Computed values

- CsAt2F (space group P4/mmm): r2SCAN+rVV10 shifted to the HSE06 gap refractive index perpendicular to the c axis at 589 nm 1.83, refractive index n in the crystallographic c direction at λ = 589 nm 2.90
- LaSiV (space group P4/nmm): r2SCAN dip position in the reflection spectrum 500 nm, reflectance at the dip 44 %
- Ca12MgZn5 (space group Immm): r2SCAN electric field gradient V_zz at Mg 0.33 ×10²¹ V/m², asymmetry parameter of the electric field gradient at Mg 0.75, absolute value of the nuclear quadrupole coupling constant of magnesium 1.61 MHz, highest ν_NQR(Mg) 0.443 MHz
- B2GaNb2Ru5 (space group P4/mbm): r2SCAN per-atom electron population of the occupied Ga(4p) states 2.2, gallium 4p band centre (filled states only, Fermi level at zero) -3.51 eV, per-atom electron population of the occupied B(2p) states 2.4, boron 2p band centre (filled states only, Fermi level at zero) -4.42 eV
- Fr2RuCl6 (space group Fm-3m): r2SCAN+rVV10 magnetic moment at the Ru site 1.35 μ_B, magnetic moment at the Cl site 0.05 μ_B
- C9H6N12S4Zn4 (space group R3m): r2SCAN+rVV10 atomic volume 13.0 Å3/atom; vs measured: volume 13.61 Å³/atom (298 K, diffraction)
- Fe2MgO6S2Sr4 (space group P-4m2): r2SCAN electric field gradient V_zz at S -4.60 ×10²¹ V/m², asymmetry parameter of the electric field gradient at S 0.30, absolute value of the nuclear quadrupole coupling constant of sulfur 7.72 MHz, highest ν_NQR(S) 3.92 MHz
- S4Sn3Sr (space group Pm): r2SCAN+rVV10 energy above hull (E_hull) 32 meV/atom, cohesive energy (E_coh) 4.07 eV atom⁻¹, density 4.77 g/cm3, energy of formation including the spin-orbit interaction -0.977 eV atom⁻¹